Crystal & Symmetry & System & Method & Work function [eV] & experimental value \\
\hline
Nb$_2$TcOs (110) & Fm-3m & - & DFT (r2SCAN) & 4.45 & - \\
Ta$_5$W$_4$ (301) & I4/mmm & - & DFT (r2SCAN) & 4.83 & - \\
L10 CuAu (110) & P4/mmm & - & DFT (r2SCAN) & 4.88 & - \\
Ca$_3$Pt$_2$Bi$_3$ (010) & Cmcm & - & DFT (r2SCAN) & 3.15 & - \\
SmZn & Pm-3m & (210) surface & DFT (r2SCAN) & 3.26 & - \\
NbRhSi (111) & Pnma & - & r²SCAN+rVV10 & 4.53 & - \\
Mg$_3$Ni$_2$Ga$_9$ (001) & Immm & spin polarization neglected & r²SCAN+rVV10 & 4.05 & - \\
CaRh$_2$Ge$_2$ (103) & I4/mmm & - & DFT (r2SCAN) & 4.07 & - \\
Ti$_3$Nb$_2$C$_5$ (31-2) & C2/m & - & DFT (r2SCAN) & 3.81 & - \\
2H-niobium(IV) selenide (0001) & - & - & r²SCAN+rVV10 & 5.63 & NbSe2 (P63/mmc): work function 5.9 eV \\
RuSi$_2$ (110) & Cmce & - & DFT (r2SCAN) & 4.96 & - \\
TaRu2 & Pnma & (103) surface & DFT (r2SCAN) & 4.26 & - \\
NbIr$_5$ (151) & Cmmm & - & DFT (r2SCAN) & 4.98 & - \\
Fe$_2$Co$_2$Al (11-20) & R-3m & - & DFT (r2SCAN) & 4.85 & - \\
Hf$_2$AlN MAX phase (10-11) & - & - & DFT (r2SCAN) & 3.97 & - \\
Heusler Ni$_2$TiIn (110) & - & spin polarization neglected & DFT (PBEsol) & 4.43 & - \\